Computed values

Measurements on SrZnO2 (Pnma) find a band gap of 3.95 eV (nanostructure, optical absorption edge). With hybrid DFT (HSE06), we obtain for strontium zinc oxide (#152) a calculated band gap of 3.85 eV.
Calculations on CaIr2GaGe (I4mm) with DFT (r2SCAN) yield a net magnetic moment of 0.00 μB/atom.
Experimentally, Cu2ZnSnS4 (I-4) has a formation enthalpy of -468 kJ/mol, or -0.606 eV per atom (at 298 K, by reaction calorimetry from simple sulphides). With r²SCAN+rVV10, we obtain for wurtzite-kesterite copper zinc tin sulfide a formation energy of -0.57 eV/atom.
Calculations on a dilute Sn dopant in orthorhombic tungsten semicarbide with DFT (r2SCAN) yield a heat of solution of Sn of 3.75 eV, a heat of solution of Sn at saturation of 3.75 eV and a change of volume by one atom of Sn of 4.7 Å³.
Calculations on the (110) facet of In2TeSe2 (#109) with DFT (r2SCAN) yield a surface energy of 0.39 J/m2.
With DFT (r2SCAN), we obtain for TaAl (#65) a bulk modulus of 167 GPa.
With DFT (r2SCAN), we obtain for a neutral O vacancy in beta-Sr2SiO4 (P21/c) a change of the net moment by a vacancy of 0.00 μB.
Calculations on gamma-zirconium monohydride (#131) with DFT (r2SCAN) yield a formation energy of -0.49 eV/atom.
With DFT (r2SCAN), we obtain for the (301) facet of Zr2Te (#62) a work function of 3.83 eV.
Calculations on the (110) facet of MgAgAs-type PrPtBi with r²SCAN+rVV10 yield a surface energy of 1.22 J/m2.
Calculations on CuGa3As2Te2 (#115) with the study of doping limits (r²SCAN+rVV10, against HSE06's band edges) yield a n-type doping limit below the conduction-band bottom of 0.411 eV and a p-type doping limit above the valence-band top of -0.41 eV.
Calculations on SrTb2O4 (#62) with r²SCAN (on a learned potential's structures, which DFT didn't relax again where its forces were small, with any size correction from that potential's own relaxations) yield a migration barrier for interstitial Cu along the easiest path of 0.997 eV.
Calculations on spinel zinc indate (#227) with DD-RSH-CAM with spin-orbit coupling yield a calculated band gap of 4.17 eV.
Calculations on a Cr_Si center in Be2SnSiAs4 (#82) with the study of a defect (r²SCAN, along one configuration coordinate) yield a width of the defect's emission band at half its height, at 300 K of 0.23 eV and a defect's Huang-Rhys factor of 6.4.
Calculations on Ca2ZnP2 (#36) with r²SCAN+rVV10 yield a density of 3.17 g/cm³, an energy above competing phases of -62 meV/atom and a cohesive energy of 3.80 eV/atom.
With DFT (r2SCAN), we obtain for the (10-10) surface of Fe8Al (R-3) (slab: large) an adsorption energy of F by r2SCAN of -1.354 eV.